With LDA, we obtain for Al4 S1 Se3 (P3m1) (-1.5% (0001) biaxial strain) a calculated lowest direct band-gap energy E_dir of 2.273 eV. Calculations on Ir1 Mo4 Nb2 Pt1 (Pm) (-1.6% uniaxial deformation along [010]) with LDA yield a lattice parameter a of 5.000 Å, a b-axis length of 4.886 Å, a unit-cell parameter c of 5.012 Å, a crystal density of 12.98 g/cc, an average distance from each atom to its closest neighbor of 2.526 Å and a shortest Pt–neighbor distance in the first coordination shell of 2.728 Å. Calculations on C1 Ta1 Ti1 (R3m) with MACE-MPA-0 (machine-learned potential) (remark: without LO-TO splitting) yield a highest optical phonon frequency at Γ of 551 cm^-1. When CrN (Fm-3m) is measured, the ordered moment is 2.4 μB (for Cr, in the orthorhombic phase below the Néel point, by neutron diffraction). Calculations on rock-salt chromium nitride with r2SCAN (remark: not the ground state) yield a density of states within about 0.2 eV of the Fermi energy of 0.294 states/eV per atom, an average Fermi velocity of 2.795 10⁵ m/s, a spin polarisation of the electronic states near the Fermi level of 72.81 % and a largest local magnetic moment (spin contribution) of 2.870 Bohr magnetons. Calculations on Ni3Sn2Bi2 (Cm) with SevenNet-0 (machine-learned potential) yield a Voigt–Reuss–Hill shear modulus of 18.18 GPa, a VRH Young's modulus of 50.89 GPa, a ν (Hill average) of 0.400, a polycrystalline longitudinal sound velocity of 3.301 km s⁻¹, a transverse elastic wave velocity in the polycrystal of 1.351 km s⁻¹ and a θ_D from the mean sound velocity of 168.3 K. Calculations on Bi1 O6 Pb2 Ta1 (P4/mmm) (external pressure of 6 GPa) with PBE yield a density of states within about 0.2 eV of the Fermi energy of 0.201 states/eV per atom. Calculations on Al2 As6 Ga1 In3 (P3m1) with PBE (remark: doubtful: so small a gap may close between the k-points) yield a calculated E_g of 0.07 eV. As measured, Rb2WCl6 (Fm-3m) has a formation enthalpy of -1429 kJ/mol (single crystal, 298 K). Calculations on vacancy-ordered double perovskite Rb2WCl6 with PET-OMAD-S (machine-learned potential) yield a formation energy from the elements of -1.39 eV per atom. With r2SCAN, we obtain for O9 Se1 W2 (P4/mmm) (external pressure of 4.5 GPa) (remark: doubtful) a density of states within about 0.4 eV of the Fermi energy of 0.262 states/eV per atom. With PBEsol, we obtain for titanium monosilicide (TiSi) (Cmmm) (+2% uniaxial deformation along [100]) a cell volume per atom of 14.2 Å³ per atom. With WC, we obtain for MgCd5S3Se3 (P3m1) a directionally averaged hole effective mass (harmonic mean) of 0.261 m_0. Calculations on orthorhombic silver sulfate with PBE+D3(BJ) (remark: without LO-TO splitting) yield a highest optical phonon frequency at Γ of 1020 cm^-1. Calculations on Br2 Li4 Sr1 Te2 (P4/mmm) with PBE yield a mean clamped-ion dielectric constant of 3.843. With SevenNet-0 (machine-learned potential), we obtain for Fe5 Ti3 (Im-3m) ((001) plane strained biaxially by -3%, remaining dimensions unchanged) an E_strained − E_unstrained of 35.28 meV per atom and a mean in-plane stress σ_∥ (positive = tensile) of -15.91 GPa. Experiment gives HfC (Fm-3m) a Poisson's ratio of 0.17 (298 K, approximate value) and a Debye temperature of 549 K (NaCl type, calorimetric). Calculations on rock-salt hafnium carbide with PBE yield a ν (Hill average) of 0.196, a polycrystalline longitudinal sound velocity of 6.231 km s⁻¹, a transverse elastic wave velocity in the polycrystal of 3.833 km s⁻¹ and a θ_D from the mean sound velocity of 540.6 K. With PBEsol, we obtain for Cu2 In1 O4 Sc1 (P-3m1) (-1% (0001) biaxial strain) a lattice strain Δd/d_0 of the (0001) planes of 0.603 %. Calculations on a nanosheet of cadmium iodide (CdI2) (biaxial strain ε_∥ = -2%) with PW91 yield a conduction-band effective mass of 0.48 m_0. With PBEsol, we obtain for Cs4 H4 O16 S1 Se3 (P1) (+2.25% shear, axes [100] and [010]) a conduction-band effective mass of 0.75 m_0. With PBEsol, we obtain for Al1 V1 (P-6m2) (+0.75% (0001) biaxial strain) a density of states within about 0.2 eV of the Fermi energy of 0.694 states/eV per atom, an E_strained − E_unstrained of 1.651 meV per atom and a mean in-plane stress σ_∥ (positive = tensile) of 2.533 GPa. Calculations on yttrium metaborate (YB3O6) (Ibam) ((100) plane strained biaxially by +2.4%, remaining dimensions unchanged) with r²SCAN+SOC yield a conduction-band effective mass of 1.09 m_0. Calculations on Ge2 O6 Ti1 (C222) (lattice fixed to that of TiSi2O6) with PBE0 yield a calculated lowest direct band-gap energy E_dir of 6.966 eV. With rev-vdW-DF2, we obtain for a sheet of GeBiSbS4 (+4% uniaxial strain in its plane, at right angles to a shortest lattice vector, other dimensions held) an average distance from each atom to its closest neighbor of 2.677 Å, a geometric thickness (center to center of the outermost atoms) of 9.901 Å, a shortest S–neighbor distance in the first coordination shell of 2.515 Å and a longest S bond length in the first coordination shell of 3.170 Å. With HSE06@PBE, we obtain for aluminum tantalate (AlTaO4) (C2/m) (+4.5% uniaxial deformation along [010]) a calculated lowest direct band-gap energy E_dir of 6.063 eV. With r2SCAN, we obtain for ZnSiN2 (P3m1) (+1.6% uniaxial strain along [1-100]) a calculated lowest direct band-gap energy E_dir of 1.022 eV. With HSE06@PBE, we obtain for a nanosheet of Ga5 In1 Se1 Te5 a calculated lowest direct band-gap energy E_dir of 1.917 eV. With HSEsol, we obtain for Bi1 Br1 Cd2 (P-6m2) (lattice fixed to that of Mn2BiBr) a calculated E_g of 0.00 eV. With PBE+U, we obtain for Ca1 Co2 Ge2 O8 (Cc) a lattice parameter a of 9.226 Å, a b-axis length of 5.380 Å, a unit-cell parameter c of 15.33 Å and a lattice angle β of the conventional cell of 90.60 degrees. In the lab, PbTiO3 (P4mm) shows a volume of 12.67 Å³/atom (158 K, diffraction). With PBEsol, we obtain for cubic lead titanate (Pm-3m) (relaxed from Pmmm) a cell volume per atom of 12.0 Å³ per atom. Calculations on Sr2AlNbO6 (P4/mmm) (-0.8% biaxial strain in the (001) plane) with LDA yield a lattice parameter a of 3.858 Å, a unit-cell parameter c of 7.740 Å, a crystal density of 5.638 g/cc, an average distance from each atom to its closest neighbor of 2.053 Å and a lattice strain Δd/d_0 of the (001) planes of 0.541 %. With r2SCAN, we obtain for Mo3 Re1 S8 (Pmm2) (-1% (010) biaxial strain) a density of states within about 0.4 eV of the Fermi energy of 0.222 states/eV per atom. Calculations on MgCd3S4 (Amm2) (-1.5% uniaxial strain along [001]) with PBE yield an E_strained − E_unstrained of 0.529 meV per atom and a σ (uniaxial, tension positive) of -0.406 GPa. Measurements on Mn (complex cubic, I-43m) find a Young's modulus of 191 GPa (polycrystal). Measurements on Mn (α, cubic, I-43m) find a shear modulus of 78 GPa. Calculations on Mn (Im-3m) with PBE (remark: not the ground state) yield a density of states within about 0.2 eV of the Fermi energy of 2.044 states/eV per atom, an average Fermi velocity of 2.645 10⁵ m/s, a spin polarisation of the electronic states near the Fermi level of 50.53 %, a Voigt–Reuss–Hill shear modulus of 57.03 GPa, a VRH Young's modulus of 159.0 GPa and a single-crystal elastic constant C11 of 264.5 GPa.